Calculated properties

crystal; space group; system; functional; remark; result; experimental value
Ru2CoAgAl6; Amm2; -; PET-OMat-S (machine-learned potential); -; "arithmetic mean of the Voigt and Reuss shear moduli 69.60 GPa; Young's modulus E in the Hill approximation 180.2 GPa; VRH Poisson's ratio 0.294; longitudinal sound speed in the polycrystalline material 6.176 km s⁻¹; vt (polycrystal) 3.334 km s⁻¹; θD from the mean sound velocity 458.8 K"; -
NaLiGeTeO6; R3; at the lattice parameters of NaLiTiTeO6; PBEsol; doubtful; direction-averaged hole mass mh (harmonic mean) 4.440 m0; -
Sc6S2OSe6; Imm2; (001) biaxial strain, ε∥ = -3.6%, ε⊥ = 0; HSE06; -; calculated bandgap energy 3.24 eV; -
WRu4; I4/m; at the lattice parameters of WAl4; r2SCAN; -; "mean distance to the closest neighbouring atom 2.664 Å; mean bond length between the Ru site and its 12 nearest neighbours 2.792 Å"; -
Ba6SiGeO2; I-42m; uniaxial strain ε = -1.5% along [110]; r2SCAN; -; avg. transverse strain εT 0.352 %; -
W2Si3C5; Imm2; uniaxial strain ε = +3% along [010]; HSE06; -; calculated bandgap energy 0.00 eV; -
Ba2SrIn2As4; C2/m; -; PET-OMat-S (machine-learned potential); -; volume 31.1 Å³ per atom; -
Ti3Cu; Pm-3m; -; PBEsol; -; formation energy per atom 0.01 eV/atom; -
manganese aluminium boride MAB phase; Cmmm; (100) biaxial strain, ε = -1.2%; HISS; doubtful; volume 8.8 Å³ per atom; unstrained Mn2AlB2 (Cmmm): volume = 9.35 Å³/atom (diffraction)
Nb4Ga4BiSb3; I4mm; -; PBEsol; -; average DOS within approximately ±0.4 eV of the Fermi level 0.498 states/eV per atom; -
Zr2MoGe6; C222; -; HSEsol; -; average DOS within approximately ±0.2 eV of the Fermi level 0.210 states/eV per atom; -
MgGe6; Cmcm; -; HSE06; doubtful: it relaxed to a cell whose proportions differ from the given one's by over 8%; average DOS within approximately ±0.4 eV of the Fermi level 0.225 states/eV per atom; -
HfTi2Cr2N5; R3m; R3m ordering, 20% unlike pairs; HSEsol; -; net spin moment 0.53 μB/atom; -
SiC2N4; Pn-3m; -; WC; -; volume 21.8 Å³ per atom; -
MgGeTeO6; P312; -; HSE06; -; formation energy per atom -1.71 eV/atom; -
Sc2PdCu2; I4/mmm; -; PBEsol; without LO-TO splitting; maximum zone-center phonon frequency (no LO-TO splitting) 280 cm-1; -